DFT results

Calculations on Mg2PtZn in P4/mmm with SevenNet-l3i5 (machine-learned potential) (remark: doubtful: it relaxed to a cell whose proportions differ from the given one's by over 8%) yield a bulk elastic modulus of 85 GPa.

With PET-MAD-S 1.6+D3(BJ) (machine-learned potential), we obtain for InGa6As7 in R3m, #160 a ΔHf of -0.4 eV/atom.

Calculations on Ba2RuNbO6 in P4/mmm with r²SCAN+rVV10 yield a magnetic moment of 0.1 Bohr magnetons per atom.

Calculations on a 2D slab of BiSbSeTe2 with LDA yield a wavenumber of the lowest-lying optical phonon at the Brillouin zone centre (negative if imaginary) of 45.74 cm^-1.

Calculations on Sn7ZnO8 in Cm, #8 with rev-vdW-DF2 (remark: doubtful: the k-points may have missed a band edge, or a crossing of bands) yield an electron effective mass of 0.48 m_0.

Calculations on 1T-PtSe2 in P-3m1 with PBE+D3(BJ) yield a c33 of 62.02 GPa and a c44 of 45.94 GPa. As measured, PtSe2 (layered, P-3m1) has a C33 of 31.8 GPa (film, low-frequency Raman and coherent phonon spectroscopy).

Calculations on Ti2CN in R-3m, #166 (+6.75% shear, axes [0001] and [11-20]) with r²SCAN yield a calculated band-gap energy of 0.0 eV.

With GGA-PBEsol, we obtain for rock-salt ZrC in Fm-3m, #225 (remark: doubtful) an average nearest-neighbor distance of 2.332 Å.

Calculations on Ba2InNbO6 in P4/mmm, #123 (+0.5% biaxial strain parallel to (001)) with SevenNet-l3i5 (machine-learned potential) yield a strain energy of 0.652 meV per atom and an average in-plane stress (tensile positive) of 1.378 GPa.

With rSCAN, we obtain for B20 PtAl (remark: doubtful) an electronic density of states near the Fermi level (within about 0.2 eV) of 0.161 states/eV per atom.

With PET-OMat-S (machine-learned potential), we obtain for Ru (-1% biaxial strain parallel to (0001)) a wavenumber of the lowest-lying optical phonon at the Brillouin zone centre (negative if imaginary) of 188.7 cm^-1.

Calculations on LaScO3 in P3m1, #156 (with the lattice vectors of LaYO3) with GGA-PBEsol yield a static εr of 29. In experiments on unstrained LaScO3 (Pnma), the static permittivity is 30 (298 K).

Calculations on Al6PAs5 in Pm, #6 (-3% biaxial strain parallel to (001)) with GGA-PBE yield a hole conductivity effective mass (directional harmonic mean) of 0.272 m_0.

With GGA-PBE, we obtain for ZnSiO3 in C2/m, #12 a unit cell dimension a of 12.29 Å, a length of lattice vector b of 2.851 Å, a cell parameter along the c axis of 5.816 Å, a ρ_calc of 4.792 g/cc, an average nearest-neighbor distance of 1.775 Å and a cell angle beta (conventional cell) of 105.8 deg. In experiments on ZnSiO3 (ilmenite, R-3), the density is 5.253 g/cm³ (X-ray density, powder X-ray diffraction).

Calculations on Li2InAs in P6_3/mmc, #194 (under 2 GPa) with GGA-PBEsol yield a unit cell dimension a of 4.661 Å, a cell parameter along the c axis of 8.671 Å, a ρ_calc of 4.144 g/cc, an average nearest-neighbor distance of 2.760 Å and an As-site bond length averaged over the 3 nearest neighbours of 2.691 Å.

Calculations on tetragonal perovskite PbTiO3 with GGA-PBE (remark: without LO-TO splitting) yield a top zone-centre optical mode of 755 cm^-1. Measurements on it find a highest zone-centre phonon of 794 cm⁻¹ (tetragonal, single crystal, A1(LO3) mode, Raman).

With PW91, we obtain for W3MoO12 in I4mm, #107 (+2.4% (001) biaxial strain, out-of-plane dimension fixed) (remark: doubtful: the gap is so narrow that the bands may be inverted) an electron effective mass of 0.22 m_0.

Calculations on Mg5ZnO6 in C2/m (-1.5% biaxial strain in the (010) plane) with GGA-PBE yield an atomic volume of 9 Å^3/atom.

With HSE, we obtain for LaTaP2Cl2 in R-3m, #166 a calculated Eg (direct) of 0.319 eV.

Calculations on In2B3NAs4 in R3m, #160 with PET-OMAD-S (machine-learned potential) (remark: without LO-TO splitting) yield a top zone-centre optical mode of 947 cm^-1.

Calculations on CsRbSn2Br6 in P4/mmm, #123 (+3% biaxial strain parallel to (100)) with GGA-PBE yield an average in-plane stress (tensile positive) of 1.204 GPa.

Calculations on Rh2NiCu2Al5 in C2/m with GGA-PBEsol yield an electronic density of states near the Fermi level (within about 0.2 eV) of 0.311 states/eV per atom.

Calculations on InN (under 1.5 GPa) with GFN1-xTB (tight binding) (remark: without LO-TO splitting) yield a top zone-centre optical mode of 441 cm^-1. Measurements on InN (F-43m) find a highest zone-centre phonon of 457 cm⁻¹ (film, Raman scattering).

Calculations on Au2NiAg in F-43m, #216 with EAM (force field) yield a wavenumber of the lowest-lying optical phonon at the Brillouin zone centre (negative if imaginary) of 103.7 cm^-1.

With LDA (VWN), we obtain for HfSnS4 in P3m1 a calculated Eg (direct) of 1.629 eV.

Calculations on TiNbAl2 in Pmmm, #47 with GGA-PBEsol yield a wavenumber of the lowest-lying optical phonon at the Brillouin zone centre (negative if imaginary) of 104.2 cm^-1.

Calculations on HfSnS2Se2 in P3m1, #156 with optB88-vdW yield a calculated Eg (direct) of 0.787 eV.

With PET-MAD-S 1.6 (machine-learned potential), we obtain for Ga2Hf3C4P in R3m, #160 a wavenumber of the lowest-lying optical phonon at the Brillouin zone centre (negative if imaginary) of -31.51 cm^-1.

Calculations on Cs2SiP2 in Ibam, #72 with PET-OMat-S (machine-learned potential) yield an atomic volume of 34 Å^3/atom. In the lab, it shows a volume of 32.66 Å³/atom (diffraction).

Calculations on Au3Cu3Sn2 in Amm2 (-4.5% uniaxial strain along [010]) with GGA-PBE yield an electronic density of states near the Fermi level (within about 0.2 eV) of 0.261 states/eV per atom.

With vdW-DF-C09, we obtain for SnWTe4 in P2/m, #10 (under 4 GPa) an atomic volume of 27 Å^3/atom.

Calculations on pyrite-type SnO2 with PET-OMat-S (machine-learned potential) yield an atomic volume of 12 Å^3/atom. When SnO2 (P42/mnm) is measured, the volume is 11.92 Å³/atom (diffraction).